compound  space group  case  measured  method  remark  calculated band-gap energy [eV]
rock salt magnesium oxide (110)  -  16.5 Å film  bulk MgO (Fm-3m): band gap 7.8 eV (direct)  GLLB-SC  -  5.85
monoclinic vanadium manganese silicide VMnSi$_{4}$ (100)  C2/m  15.1 Å film  -  PBEsol  doubtful  0.00
monoclinic SnGeSe$_{2}$  P2$_{1}$/m  -  -  HSE06@PBE  -  0.95
CuPt-ordered AlGaAs$_{2}$ (11$\bar{2}$0)  -  12.2 Å film  -  HSE06@PBE  -  1.62
titanium tin sulfide TiSnS$_{4}$  -  two-dimensional crystal  -  HSE06  -  0.83
PdAuSn2  -  (10-10) film, about 15 Å thick, with Bi for the outermost Sn  -  LDA  -  0.00
orthorhombic bismuth selenide (100)  Pnma  17.5 Å film  bulk Bi2Se3 (phase not stated): band gap 0.3 eV (approximate value)  HSE06@PBE  -  1.49
B2 LaMg  -  -  band gap 0 eV (a metal, no gap)  PW91  -  0.00
tetragonal magnesium zinc fluoride MgZnF$_{4}$ (100)  P$\bar{4}$2$_{1}$m  7.1 Å film  -  HSE06@PBE  -  6.93
cristobalite silica (100)  P4$_{1}$2$_{1}$2  7.4 Å film  bulk SiO2 (phase not stated): band gap 9.0 eV (indirect)  HSE06@PBE  -  7.52
ilmenite zinc metastannate  -  -  optical gap 3.7 eV (at an unstated temperature, by optical absorption)  PBE  -  1.28
beta-germanium nitride (0001)  -  6.2 Å film  -  HSE06@PBE  -  2.30
hexagonal Ag$_{6}$GaSn intermetallic  P$\bar{6}$m2  -  -  PBEsol  -  0.00
rhombohedral InSbSe$_{3}$  R3m  -  InSbSe3 (α, orthorhombic): band gap 1.1 eV  HSE06@PBE  -  0.74
monoclinic Sn$_{2}$SiGe$_{3}$ (010)  Cm  8.4 Å film, hydrogen-capped  -  PBE+D3(BJ)  -  1.11
orthorhombic Al$_{3}$P$_{2}$As (100)  Imm2  3.9 Å film  -  HSE06  -  2.98
orthorhombic Zn$_{4}$Se$_{3}$Te  Amm2  -  -  HSE06@PBE  -  1.69
matlockite-type SrFBr (100)  -  6.3 Å film  -  GLLB-SC  -  8.46
monoclinic In$_{3}$Ga$_{3}$Sb$_{2}$As$_{4}$ (010)  Cm  19.2 Å film  -  LDA  -  0.22
rhombohedral magnesium zinc oxide MgZnO$_{2}$ (10$\bar{1}$0)  R$\bar{3}$m  5.2 Å film  MgZnO2 (alloy, P63mc): band gap 4.5 eV (film)  HSE06@PBE  -  2.27
alpha-SnS  Pnma  sheet, 1 layer  SnS (orthorhombic monolayer, Pnma): optical gap 1.4 eV (monolayer, UV-visible absorption)  HSE06  -  2.16
orthorhombic indium gallium aluminum phosphide InGaAlP$_{3}$ (010)  Imm2  6.0 Å film  -  HSE06@PBE  -  1.12
nickeline (nickel arsenide)  -  (11$\bar{2}$0) surface plane, 3.6 Å film  bulk NiAs (niccolite, P63/mmc): band gap 0 eV (metallic, no gap)  revPBE  -  0.00
monoclinic hafnium zirconium sulfide Hf$_{2}$ZrS$_{6}$  C2/m  two-dimensional crystal, 2 layers  -  RPBE  -  1.10
wurtzite ZnSe  P63mc  (10-10) surface, 13.8 Å film  bulk ZnSe (wurtzite, P63mc): band gap 2.8 eV  PBEsol  -  1.61
orthorhombic indium gallium aluminum antimonide InGa$_{2}$Al$_{2}$Sb$_{5}$  Imm2  -  -  PBE  -  0.19
β-brass (CuZn)  -  -  band gap 0 eV (metallic, no gap)  MS2  -  0.00
trigonal indium gallium aluminum arsenide InGaAlAs$_{3}$ (11$\bar{2}$0)  P3m1  6.1 Å film  -  HSE06@PBE  -  0.87
tetragonal hafnium zirconium titanium oxide HfZrTi$_{2}$O$_{8}$  I$\bar{4}$m2  -  -  HSE03  -  4.79
tetragonal magnesium tantalate  P4$_{2}$/mnm  -  band gap 4.28 eV (absorption edge in optical transmission)  PBE0@PBE  -  5.49
orthorhombic barium iron sulfide BaFe$_{2}$S$_{3}$ (110)  Cmcm  20.3 Å film  bulk BaFe2S3 (Cmcm): band gap 0.16 eV (Arrhenius fit of resistivity)  r2SCAN  doubtful  0.00
tetragonal cerium oxytelluride (101)  I4/mmm  3.9 Å film  bulk Ce2O2Te (I4/mmm): band gap 2.1 eV (powder, diffuse reflectance)  PBE  -  0.00